First-principles data

RuNiGeSi (#6) by DFT-PBEsol (remark: doubtful) -> electronic density of states near the Fermi level (within about 0.2 eV) 0.260 states/eV per atom
Sr2HfPbO6 (#25) by MACE-MPA-0 (machine-learned potential) -> ΔHf -2.64 eV per atom
cubic BaZrO3 (Pm-3m), +2.4% biaxial strain in the (110) plane by GW (G0W0 from PBE) -> computed band-gap energy 4.20 eV [lab value: unstrained BaZrO3 (perovskite, Pm-3m): band gap = 5.0 eV (powder, optical spectroscopy)]
ZnCdO2 (#123) by DFT-PBE (remark: doubtful) -> electronic density of states near the Fermi level (within about 0.2 eV) 0.040 states/eV per atom
SrZrPd2P2 (R3m) by PET-OMat-S (machine-learned potential) (remark: without LO-TO splitting) -> highest Γ-point phonon frequency 247 cm⁻¹
Zr2TiNiSi4 (#6) by DFT-PBE -> electronic density of states near the Fermi level (within about 0.2 eV) 0.533 states/eV per atom
InGaSb2 (#156) by MACE-MPA-0 (machine-learned potential) -> mean atomic volume 32.9 A^3/atom
Ge3Si3N8 (#6) by GLLB-SC -> electron effective mass 0.36 m₀